Calculations on BaSrHgSn [P4/mmm] (1 + 1 superlattice) with r²SCAN yield a theoretical band gap of 0.00 eV.
Calculations on TaTe2 [P-6m2] with r2SCAN+D3(BJ)-ATM yield a theoretical band gap of 0.00 eV. Experimentally, TaTe2 (C2/m) has a band gap of 0 eV (metallic, no gap).
With HSE06, we obtain for CaMgPb2P4 [I-4] (3 + 3 superlattice) a theoretical band gap of 1.20 eV.
With TPSS, we obtain for PdAgAuSe [C2/m] (2 + 2 superlattice) a theoretical band gap of 0.00 eV.
Calculations on Rb2MnBr2Cl2 [I4/mmm] (1 + 1 superlattice) with DD-r2SCANH (remark: not the ground state) yield a theoretical band gap of 5.91 eV.
With TPSSh, we obtain for ZrSeS [P2/m] a theoretical band gap of 1.03 eV. In the lab, ZrSeS (alloy, P-3m1) shows a band gap of 1.32 eV (optical absorption).
With LDA, we obtain for PbSnSe2 [R3m] a theoretical band gap of 0.52 eV.
Calculations on Sc3BiSeS [Pmmn] (2 + 2 superlattice) with r²SCAN yield a theoretical band gap of 0.00 eV.
Calculations on tetragonal perovskite BaTiO3 with LDA yield a theoretical band gap of 1.77 eV. When it is measured, the band gap is 3.22 eV (perovskite).
With HISS, we obtain for GdErB3C2 [Amm2] (1 + 1 superlattice) a theoretical band gap of 0.00 eV.
Calculations on Zn2SeS [P-4m2] (1 + 1 superlattice) with r²SCAN yield a theoretical band gap of 2.17 eV.
With OFR2, we obtain for RbTlF2 [Amm2] (1 + 1 superlattice) a theoretical band gap of 2.99 eV.
Calculations on Mo2RhCo [Pmmn] with r²SCAN yield a theoretical band gap of 0.00 eV.
With r²SCAN, we obtain for Ti6HfAl [P-6m2] (1 + 1 superlattice) a theoretical band gap of 0.00 eV.
Calculations on Sc4Mn2Fe2Si3Ge [Pm] (4 + 4 superlattice) with PBEsol yield a theoretical band gap of 0.00 eV.
With TM, we obtain for MnMoIr6 [P-6m2] (1 + 1 superlattice) a theoretical band gap of 0.00 eV.